Relaxed structures from a DFT study of Sn on Ca's site in CaF2 (Fm-3m)

They can include metastable forms and reference structures, such as a clean host or a free molecule. Learned potentials proposed many of the starting structures, and made any amorphous part.

A periodic cell (Ca19F40Sn, charge -2), relaxed in r2SCAN with forces of up to 0.16 eV/Å left:
60
Lattice="-2.7192 5.4383 8.1575 8.1575 5.4383 2.7192 -8.1575 5.4383 -2.7192" pbc="T T T"
F -4.049 6.786 -1.343
F -6.722 6.896 -1.122
Ca -2.753 2.725 0.002
Ca -0.019 5.437 0.004
Ca -5.426 5.451 0.036
Ca -2.714 8.202 0.003
F -1.387 6.68 1.228
F -4.114 4.065 1.331
F 4.013 4.081 1.341
F -4.113 6.819 1.344
F -4.274 9.592 1.296
F -1.388 4.085 1.352
F 1.311 4.087 1.405
F 1.292 6.812 1.356
F 3.988 6.786 1.368
F -6.796 6.806 1.462
F 1.56 9.432 1.474
F -2.125 8.8 2.083
Ca -2.759 5.442 2.657
Ca 2.637 5.458 2.695
Ca -5.423 8.19 2.728
Ca -0.07 8.194 2.724
Ca -2.708 10.852 2.69
Ca -0.025 2.753 2.781
F -1.417 6.71 3.919
F -9.444 9.345 3.982
F -4.026 12.216 4.036
F -1.422 4.088 4.06
F 1.274 4.103 4.131
F -4.101 6.782 4.056
F 1.33 6.798 4.055
F 4.028 6.808 4.061
F -6.779 9.503 4.102
F -4.068 9.509 4.097
F 1.354 9.534 4.109
F -1.328 12.232 4.106
F 6.692 6.978 4.186
F -1.343 9.613 4.229
Ca -2.658 8.115 5.448
Ca 2.668 8.122 5.438
Ca -2.723 13.563 5.385
Ca -0.047 5.482 5.477
Ca -5.381 10.842 5.464
Ca 0.005 10.867 5.503
F -0.524 7.609 5.977
F -4.301 6.868 6.7
F 4.047 9.506 6.696
F -6.734 9.523 6.793
F -4.04 9.491 6.806
F 1.368 9.5 6.821
F -4.062 12.218 6.754
F -1.364 12.229 6.811
F 1.361 12.244 6.829
F 1.528 6.711 6.87
F -1.372 9.633 6.934
Sn -2.707 5.468 8.133
Ca -0.043 8.1 8.135
Ca 2.678 10.862 8.125
Ca 0.002 13.585 8.16
F 3.964 9.407 9.277

A periodic cell (Ca19F40Sn, charge -1, atomic moments summing to 0.5 μB), relaxed in r2SCAN with forces of up to 0.13 eV/Å left:
60
Lattice="-2.7192 5.4383 8.1575 8.1575 5.4383 2.7192 -8.1575 5.4383 -2.7192" pbc="T T T"
F -6.635 6.848 -1.173
Sn -0.011 0.008 0
Ca -2.72 2.692 -0.008
Ca -0.014 5.438 0
Ca -2.719 8.185 -0.007
Ca -5.382 5.439 0.066
F -1.375 4.074 1.338
F -1.376 6.78 1.328
F -4.067 4.056 1.354
F 1.321 4.084 1.363
F 4.003 4.082 1.36
F -6.81 6.788 1.423
F -4.069 6.821 1.356
F 1.319 6.791 1.359
F 3.996 6.797 1.361
F -4.168 9.53 1.36
F 1.539 9.459 1.543
F -1.592 9.431 1.574
Ca -0.019 2.693 2.707
Ca -2.717 5.438 2.694
Ca 2.68 5.439 2.703
Ca -5.453 8.158 2.721
Ca -0.022 8.185 2.704
Ca -2.8 10.875 2.789
F -9.373 9.492 3.922
F -1.374 4.078 4.02
F -4.094 6.786 4.016
F -1.374 6.795 4.002
F 1.338 4.056 4.054
F 1.345 6.82 4.052
F 4.012 6.789 4.081
F -6.759 9.526 4.076
F -4.092 9.495 4.105
F 1.348 9.529 4.141
F -1.371 12.236 4.137
F -4.085 12.26 4.103
F 6.627 6.823 4.237
F -1.371 9.521 4.155
Ca 0.053 5.44 5.368
Ca 2.705 8.157 5.437
Ca -2.725 13.623 5.449
Ca -2.723 8.131 5.454
Ca -5.428 10.876 5.453
Ca -0.027 10.877 5.464
F -4.285 6.856 6.613
F -1.152 6.886 6.583
F 4.065 9.527 6.734
F 1.421 6.785 6.797
F -6.741 9.518 6.796
F -4.066 9.525 6.797
F -1.369 9.536 6.829
F 1.324 9.494 6.802
F -6.747 12.234 6.797
F -4.067 12.232 6.794
F -1.371 12.241 6.819
F 1.322 12.259 6.804
Ca 2.638 10.876 8.091
Ca -0.026 8.132 8.165
Ca -0.026 13.623 8.166
F 3.893 9.468 9.332
